DFT results

DFT-r2SCAN predicts that Pd3H2 (R-3c) has a mean atomic volume of 10.1 Å³/atom.

r2SCAN+rVV10 gives As3Se2 (#166) a mean atomic volume of 22.4 Å³/atom.

HSE06+D3 gives C14H24 (#12) a mean atomic volume of 8.9 Å³/atom.

DFT-r2SCAN predicts that CdSiSb2 (I-42d) has a mean atomic volume of 30.3 Å³/atom.

DFT-r2SCAN gives Y8Pt8O27 (Cm) a mean atomic volume of 12.2 Å³/atom.

HSE06+D3 gives SnSe (Pnma) a mean atomic volume of 25.2 Å³/atom. Experiment gives SnSe (Fm-3m) a volume of 27.27 Å³/atom (diffraction).

DFT-r2SCAN predicts that Zn4SeS3 (#38) has a mean atomic volume of 21.4 Å³/atom.

r2SCAN+U gives Ba2CuWO6 (Cmc21) a mean atomic volume of 14.1 Å³/atom. In the lab, Ba2CuWO6 (I4/m) shows a volume of 13.37 Å³/atom (diffraction).

DFT-r2SCAN predicts that Sn2TeS (Pmn21) has a mean atomic volume of 29.8 Å³/atom.

r2SCAN+U predicts that Ti2B3O8 (#5) has a mean atomic volume of 8.3 Å³/atom.

DFT-r2SCAN gives YAg2Zn2GaTe2O12 (#142) a mean atomic volume of 12.5 Å³/atom.

DFT-r2SCAN gives Ni4H3 (#65) a mean atomic volume of 6.8 Å³/atom.

r2SCAN+rVV10 predicts that NaLiMo2O2Br2F8 (#2) has a mean atomic volume of 15.7 Å³/atom.

DFT-r2SCAN predicts that Zr2TaBeB5 (P3m1) has a mean atomic volume of 10.2 Å³/atom.

DFT-r2SCAN gives SrDyAlO4 (#107) a mean atomic volume of 11.8 Å³/atom.

r2SCAN+rVV10 predicts that 2H-VS2 (#194) has a mean atomic volume of 17.7 Å³/atom.

r2SCAN+rVV10 predicts that RbNaAl2Bi2Sb6 (#31) has a mean atomic volume of 32.9 Å³/atom.

DFT-r2SCAN predicts that Li4Mg2AlSi (#115) has a mean atomic volume of 17.1 Å³/atom.

r2SCAN+U predicts that Nb3V2O6 (#193) has a mean atomic volume of 11.1 Å³/atom.

vdW-DF3-opt2 gives LiNd2Te8Se2 (P-4m2) a mean atomic volume of 29.4 Å³/atom.

r2SCAN+rVV10 predicts that Mg4Ag3AuSb4 (I-4c2) has a mean atomic volume of 22.1 Å³/atom.

DFT-r2SCAN predicts that Ge9O3N10 (#173) has a mean atomic volume of 12.8 Å³/atom.

DFT-r2SCAN gives Li5Cu12Al12 (I-43m) a mean atomic volume of 13.5 Å³/atom.

r2SCAN+rVV10 gives ClF (#107) a mean atomic volume of 23.1 Å³/atom.

B3LYP gives Li2AlBTe4 (#82) a mean atomic volume of 27.7 Å³/atom.

DFT-r2SCAN predicts that ZnSi2C2 (#160) has a mean atomic volume of 12.3 Å³/atom.

DFT-r2SCAN predicts that Ag4Zn (#87) has a mean atomic volume of 16.6 Å³/atom.

DFT-PBEsol gives Cu7MgGe8O24 (P2/m) a mean atomic volume of 12.3 Å³/atom.

r2SCAN+rVV10 gives C22H3 (#2) a mean atomic volume of 8.2 Å³/atom.

DFT-r2SCAN gives Re8CuBe5 (#123) a mean atomic volume of 12.4 Å³/atom.

DFT-r2SCAN predicts that LaNiGa2 (#65) has a mean atomic volume of 19.7 Å³/atom.

DFT-r2SCAN predicts that ZnBeS2 (#160) has a mean atomic volume of 17.0 Å³/atom.